DFT results

According to DFT (PBEsol), a neutral Ni vacancy (6-fold site) in La2Ni3Ga2 (P2_1/m, #11) (calculated in a cell of 28 atoms) has an electronic density of states near the Fermi level (within about 0.4 eV) of 0.669 states/eV per atom.
According to HSE06 hybrid DFT, Bi substituting for Te in Zr2N2Te (P6_3/mmc, #194) (sublattice concentration 1/6) (remark: doubtful: it includes the strain energy of another functional's geometry) has a substitution energy of 1.73 eV.
According to r2SCAN meta-GGA, Pt substituting for Ru in TiRu4Al3 (I4/mmm, #139) (sublattice concentration 1/16) has a substitution energy of -1.39 eV.
According to r2SCAN meta-GGA, a neutral C interstitial defect in Cr8Co (I4/mmm, #139) (calculated in a cell of 27 atoms) has an electronic density of states near the Fermi level (within about 0.4 eV) of 0.798 states/eV per atom, a spin polarization P close to the Fermi level of -1.87 %, a total magnetization of the cell of 7.327 μ_B and a largest atomic spin magnetic moment of 1.702 μ_B.
According to HSE06 hybrid DFT, a neutral B vacancy (9-fold site) in MoMn2B4 (Immm, #71) (calculated in a cell of 35 atoms) has an electronic density of states near the Fermi level (within about 0.4 eV) of 0.238 states/eV per atom, a spin polarization P close to the Fermi level of 5.42 %, a total magnetization of the cell of 27.08 μ_B and a largest atomic spin magnetic moment of 3.213 μ_B.
According to DFT-LDA, Ca2ZnN2 (I4/mmm, #139) has an average volume per atom of 15.2 Å³ per atom. In experiments on it, the volume is 16.26 Å³/atom (diffraction).
At the DFT (PBEsol) level, Sc3AuGa2 (P4/mmm) shows an arithmetic mean of the Voigt and Reuss shear moduli of 41.03 GPa, a VRH Young's modulus of 107.5 GPa, an elastic stiffness coefficient c11 of 125.2 GPa, an elastic stiffness coefficient c12 of 81.22 GPa, an elastic stiffness coefficient c13 of 78.70 GPa and an elastic stiffness coefficient c33 of 119.8 GPa.
At the HISS level, the (11-20) face of KNaTeBr6 (P312, #149) (film 7.3 angstroms in thickness) shows a calculated direct band gap of 3.290 eV.